Calculated properties

| formula | symmetry | case | method | calculated smallest direct gap [eV] | observed |
|---|---|---|---|---|---|
| Ge1 O4 W1 | F-43m | at a pressure of 1.5 GPa | hybrid DFT (HSE06) | 3.933 | - |
| Sr2AlBiO6 | Fm-3m | - | DFT (PBEsol) | 0.252 | - |
| Mn2SSe | P-6m2 | +2% uniaxial strain along [1-100] | LAK | 1.097 | - |
| Si5Ge3 | P-43m | at 1.5 GPa | GW (G₀W₀@PBE) | 0.882 | - |
| Cd2 Mg1 O4 Zn1 | Pm | (001) plane strained biaxially by +3.6%, remaining dimensions unchanged | PBE+D4 | 0.547 | - |
| Br1 Cl1 Cs2 I4 Sn1 | I4mm | under biaxial strain of +1.5% in the (001) plane | HSE03 | 1.244 | - |
| Bi1 F1 S2 Sr1 | - | 2D sheet | HSE06@PBE | 1.155 | - |
| Al2 B1 N3 | P3m1 | - | HSE06@PBE | 5.443 | - |
| Ru1 Se2 | Pnnm | in the unit cell of FeSe₂ | HSEsol | 2.222 | - |
| Hf2 O1 S3 | P2₁ | - | DFT (PBE) | 1.605 | - |
| InAlO3 | R3m | -2.25% biaxial strain in the (10-10) plane, other dimensions held | r2SCAN+rVV10 | 3.170 | - |
| Föppl-structure LiO | - | [11-20] axis strained uniaxially by -0.5% | DFT (PBE) | 2.237 | unstrained LiO (P63/mmc): optical gap = 3.0 eV (powder, 295 K, UV/Vis diffuse reflectance) |
| Ge1 O6 Sn1 Zn2 | R3 | - | hybrid DFT (HSE06) | 3.503 | - |
| SnGeTe2 | - | sheet | DFT-LDA | 0.738 | - |
| Li6O2ClBr | P4/mmm | - | DFT (PBE) | 4.610 | - |
| SnGe2Si3N8 | C2/m | - | DFT (PBEsol) | 1.235 | - |